[r2SCAN meta-GGA] ZrMo2N4 in Pmmn, no. 59: formation enthalpy = -1.14 eV per atom
[r2SCAN meta-GGA] Ba4Ca2In4NOF25 in Pm, no. 6: formation enthalpy = -3.27 eV per atom
[r2SCAN meta-GGA] BaTi2PdAs4 in P-1, no. 2 (remark: the magnetic order is undecided): maximum local moment m_max = 0.25 Bohr magnetons, magnetization = 0.00 T, unsigned degree of spin polarisation at E_F = 0.00 %, FM stabilisation energy against the most favourable competing order = -2 meV per magnetic atom
[HSE06 hybrid DFT] BeScON in Pca21, no. 29: theoretical direct band gap = 1.94 eV
[r2SCAN+rVV10] Ir2SiO7 in P21, no. 4: cell volume per atom = 12.0 Å³ per atom
[r2SCAN meta-GGA] HfFeRh2 in I4/mmm, no. 139: formation enthalpy = -0.58 eV per atom
[r2SCAN meta-GGA] ordered NiGa0.5Al1.5O4 in C2221, no. 20: formation enthalpy = -2.51 eV per atom
[r2SCAN meta-GGA] CaMgFeTe3 in P21/m, no. 11: cell volume per atom = 31.0 Å³ per atom
[r2SCAN meta-GGA] Sr2ZnI6 in P-31m, no. 162: magnetic moment per atom = 0.00 μB per atom
[r2SCAN meta-GGA] Ba2AgC in P-1: formation enthalpy = -0.16 eV per atom
[HSEsol] Rb2ZnSb2Te5 in P21/m, no. 11: theoretical direct band gap = 1.21 eV, theoretical E_g^SOC = 0.94 eV, crystal density = 5.27 g/cm³, E_compound − E_competing phases = 5 meV per atom
[r2SCAN meta-GGA] beta-niobium subcarbide, (20-21) surface plane: surface energy = 2.96 J/m^2
[r2SCAN meta-GGA] La5Cu4GaAl15 in I4mm, no. 107: crystal density = 4.78 g/cm³, E_compound − E_competing phases = -4 meV per atom, atomization energy per atom = 4.19 eV per atom, DOS at E_F = 0.22 per eV per atom
[r2SCAN+U] delafossite silver chromite in R-3m, no. 166: cell volume per atom = 12.0 Å³ per atom; vs measured: volume 11.90 Å³/atom (diffraction)
[r2SCAN+U] CaLaCuFeO5 in P4mm, no. 99: crystal density = 5.74 g/cm³, E_compound − E_competing phases = 88 meV per atom
[r2SCAN+rVV10] VPS3 (vanadium phosphorus trisulfide) in Pnnm, no. 58: cell volume per atom = 18.5 Å³ per atom
[r2SCAN+rVV10] Si3As2Se3 in Cmc21, no. 36: cell volume per atom = 24.2 Å³ per atom
[r2SCAN meta-GGA] TaCrRu2 in Fm-3m: B_0 = 244 GPa
[DFT (PBEsol)] Co3Cu5 in R-3m, no. 166: crystal density = 9.37 g/cm³, E_compound − E_competing phases = 112 meV per atom, DOS at E_F = 0.80 per eV per atom
[r2SCAN meta-GGA] CeBi3Ir4O14 in R-3m, no. 166, (10-14) surface plane: surface energy = 1.29 J/m^2
[r2SCAN meta-GGA] Cu3GaO6 in P2/m, no. 10: crystal density = 5.93 g/cm³, E_compound − E_competing phases = 80 meV per atom, atomization energy per atom = 4.07 eV per atom, DOS at E_F = 0.22 per eV per atom
[r2SCAN+rVV10] Cu3Sb2 in Pnma, no. 62: formation enthalpy = 0.03 eV per atom
[r2SCAN+DMFT at 600 K with a fixed double counting] Na7CaTi8Te16 in P-3m1, double counting: fixed, bands: r2scan, kelvin: 600: magnetic-ion character at the poorer band edge in DMFT, set to 0 if gapless or if a wide band determines the gap = 0.00 %
[HSE06 hybrid DFT] MgNi2H3 in Cmce, no. 64: theoretical band gap = 0.00 eV
[r2SCAN meta-GGA] CuAl3O6 in P2/m, no. 10: cell volume per atom = 11.8 Å³ per atom
[r2SCAN+rVV10] ordered HgSn0.5Si0.5As2 in I-4, no. 82: B_0 = 64 GPa
[r2SCAN+rVV10] SnGeO in Ama2, no. 40: crystal density = 6.08 g/cm³, E_compound − E_competing phases = 63 meV per atom, atomization energy per atom = 4.37 eV per atom, DOS at E_F = 0.02 per eV per atom
[r2SCAN meta-GGA] LiCo2Al in I4/mmm, no. 139: formation enthalpy = -0.07 eV per atom
[r2SCAN meta-GGA] VRe in Pm-3m, no. 221: modulus of rigidity = 153 GPa, Young modulus = 394 GPa
[HSE06 hybrid DFT] Sr4GeTe2 in I-42d, no. 122: theoretical band gap = 1.55 eV
[r2SCAN meta-GGA] Sr2YF7 in P-1, no. 2: magnetic moment per atom = 0.00 μB per atom
[r2SCAN+rVV10] Mn2CrSbS6 in Cc: crystal density = 3.89 g/cm³, E_compound − E_competing phases = 48 meV per atom, atomization energy per atom = 3.96 eV per atom, DOS at E_F = 0.15 per eV per atom